Calculated properties

- N4 Ti7 Zr1 [No. 44]: DFT (r2SCAN) calculated bandgap 0.00 eV
- Au1 Pd1 Zr4 [No. 123]: hybrid DFT (HSE06) E_form -0.51 eV atom⁻¹
- Be1 Hg2 Se5 Zn2 [No. 119]: HSEsol me* 0.11 m_0
- B1 PbSe: SCAN volume per atom 29.1 A^3/atom; vs lab value: volume = 28.71 Å³/atom (diffraction)
- Li5PS [P4/mmm]: PET-MAD-S 1.6+D3(BJ) (machine-learned potential) volume per atom 13.7 A^3/atom
- Pb1 S2 Se3 Sn4 [No. 44]: DFT (r2SCAN) lattice constant a 4.186 Å, unit-cell edge length b 5.985 Å, unit-cell parameter c 21.61 Å, density 6.031 g/cc, average distance from each atom to its closest neighbor 2.832 Å, min. Pb–1NN distance 2.934 Å
- Au1 Bi1 Rb2 [No. 63], constrained to the Rb2AgBi lattice: PET-OMat-S (machine-learned potential) (remark: without LO-TO splitting) highest Γ-point phonon frequency 135 cm⁻¹
- Al1 Mo2 Na1 O8 [No. 164]: PET-MAD-S 1.6 (machine-learned potential) Hill shear modulus 26.15 GPa, modulus of elasticity (Hill average) 67.49 GPa, elastic stiffness coefficient c11 148.2 GPa, elastic stiffness coefficient c12 67.86 GPa, elastic stiffness coefficient c13 21.64 GPa, elastic stiffness coefficient c33 51.80 GPa
- Cd2 Mg1 Te5 Zn2 [No. 160]: hybrid DFT (HSE06) E_form -0.68 eV atom⁻¹
- Sc4Se3SCl4 [Fmm2], +2% biaxial strain in the (001) plane: HSE06+D3(BJ) calculated smallest valence-to-conduction band gap at the same k-point 2.663 eV, elastic strain energy 7.936 meV/atom, average in-plane normal stress (+ tensile, − compressive) 2.638 GPa
- C3 F1 La2 Li1 O9 [No. 187]: DFT (r2SCAN) lowest zone-center optical phonon frequency (negative if imaginary) -38.01 cm⁻¹, average high-frequency dielectric constant 3.019, n∞ (orientational average) 1.738, birefringence Δn (ne − no) -0.169
- D022-Mn3Ga [No. 139], uniaxially strained by -2% along [001]: PET-OMat-S (machine-learned potential) (remark: without LO-TO splitting) highest Γ-point phonon frequency 286 cm⁻¹